Simulation summary

| formula | space group | case | theory | remark | result | experiment |
|---|---|---|---|---|---|---|
| Hg2SiSe4 | I-4 | - | r²SCAN | - | density 6.65 g/cm³; energy above competing phases -2 meV/atom; cohesive energy 2.62 eV/atom | - |
| HfHg | P21/m, No. 11 | - | r²SCAN | - | energy above competing phases 34 meV/atom; states at Fermi level 0.64 per eV per atom | - |
| CuS3Ta | Pnma, No. 62 | - | HSE | - | theoretical band gap 1.15 eV | band gap = 1.24 eV (photoluminescence) |
| HgSe18Sn9 | C2/m, No. 12 | - | r2SCAN+rVV10 | - | shear modulus 14 GPa; Young's modulus 37 GPa | - |
| Al4Mo5ReN12 | Amm2 | rich: N | GGA-PBEsol | - | surface energy of the lowest termination of the easiest face at the N-rich limit 1.51 J/m²; work function of the lowest termination of the easiest face at the N-rich limit 4.76 eV | - |
| Bi3OSr6 | Cmc21, No. 36 | (111) surface | r2SCAN+rVV10 | - | surface energy 0.53 J/m2 | - |
| ZrRhSb | Pnma | compare: structure | GGA-PBEsol | - | band gap in PBEsol 0.00 eV | - |
| AlGa2Ni3 | P-3m1, No. 164 | - | r²SCAN | - | shear modulus 61 GPa; Young's modulus 165 GPa | - |
| LiO6SbY2 | P21/c, No. 14 | Va_O^{×} | r²SCAN | - | change of the net moment by a vacancy 0.00 μB | - |
| FeNiGa6 | Pmn21 | (101) surface | r2SCAN+rVV10 | perhaps lowered by a distortion | surface energy 1.30 J/m2 | - |
| ordered Mg0.75Cd0.25S | Pm-3m, No. 221 | (310) surface | r2SCAN+rVV10 | - | surface energy 0.76 J/m2 | - |
| AsDyOZn | P4/nmm, No. 129 | - | HSE | - | density 7.68 g/cm³; energy above competing phases -24 meV/atom | - |
| Ac6PtI10 | P-1 | - | HSE | - | theoretical least direct gap 0.71 eV; theoretical band gap with spin-orbit coupling 0.69 eV | - |
| As2CaO6 | P-31m, No. 162 | H_i | the study of a defect in DD-RSH-CAM (with r2SCAN+rVV10's lattice and size correction) | - | interstitial hydrogen's donor level below the conduction-band bottom, by DD-RSH-CAM 1.86 eV; defect's acceptor level by DD-RSH-CAM, above the valence-band top 6.10 eV; defect's deepest level by DD-RSH-CAM, from the nearer band edge 1.86 eV; formation energy of interstitial H⁺ at the valence-band top, from H2 gas, by DD-RSH-CAM -3.92 eV | - |
| Mg3Si2Se6 | P-31c | - | r2SCAN+rVV10 | - | theoretical band gap 2.84 eV | - |
| Ta3CuC2S2 | R-3m | - | r²SCAN | - | magnetic moment 0.00 μB/atom | - |
| AlCZr3 | Pm-3m, No. 221 | - | r²SCAN | - | magnetic moment 0.00 μB/atom | - |
| Bi3In2Ga3O12 | Ia-3d | - | r²SCAN | - | magnetic moment 0.00 μB/atom | - |
| Al5InS12Zn4 | P1, No. 1 | - | HSE | - | volume 21.8 Å³/atom | - |
| Mg2NiPt | Fm-3m, No. 225 | (331) surface | r²SCAN | - | work function 3.97 eV | - |
| Al2Ga2Ni3 | I4/mmm, No. 139 | - | r²SCAN | - | volume 12.4 Å³/atom | - |
| C3Ce2Ta2 | R-3m, No. 166 | - | r²SCAN | - | largest atomic moment 0.62 μB; magnetisation 0.00 T; size of the spin polarisation at Fermi level 0.00 %; lead of parallel spins over the best other order -11 meV per magnetic atom | - |
| YZrGe2 | Cmcm | - | r2SCAN+rVV10 | - | bulk modulus 103 GPa | - |
| Al2As3In | Pmn21, No. 31 | (010) surface | RPBE | - | adsorption energy of O by RPBE 1.39 eV; adsorption energy of S by RPBE 0.11 eV; adsorption energy of O less that of S by RPBE 1.28 eV | - |